Task: estimate the MACE-MPA-0 (machine-learned potential) result for CoPt2Si6 in Immm.
Answer: shear modulus (Hill average) 29.72 GPa, Young's modulus (Hill average) 83.62 GPa, Poisson's ratio (Hill average) 0.407, longitudinal speed of sound in a polycrystal 5.031 km/s, transverse speed of sound in a polycrystal 1.994 km/s and elastic Debye temperature 271.2 K

Q: What does HSE06@PBE give for MgO2 (magnesium oxide) in R-3m, rhombohedral?
A: The calculated smallest direct gap is 4.476 eV.
In the lab, MgO2 (Pa-3) shows an optical gap of 4.41 eV (nanostructure, UV-Vis absorption).

Task: estimate the HSE06@PBE result for WSe3 (tungsten selenide) in P4/ncc, tetragonal.
Answer: calculated band gap 0.94 eV

Task: estimate the MACE-MPA-0 (machine-learned potential) result for the Ca-Mg-Y compound CaMg4Y in F-43m, cubic.
Answer: lowest optical phonon at the zone centre (negative if imaginary) 102.0 cm⁻¹

Task: estimate the MACE-MPA-0 (machine-learned potential) result for NbMo in Cmmm (at 8 GPa) (remark: without LO-TO splitting).
Answer: highest zone-center phonon 253 cm⁻¹

Task: estimate the optB86b-vdW result for Ti2Mo2SeTe7 in P3m1 (-1.6% biaxial strain in the (0001) plane).
Answer: density of states within about 0.4 eV of the Fermi level 0.542 states/eV per atom

Task: estimate the SevenNet-l3i5 (machine-learned potential) result for La6ZnSiC2 in P4/mmm.
Answer: elastic constant C44 18.75 GPa

Q: What does r²SCAN give for PbFe2TiO6 (lead iron titanium oxide) in R3, rhombohedral (remark: doubtful: it includes the strain energy of another functional's geometry)?
A: The formation energy is -2.03 eV per atom.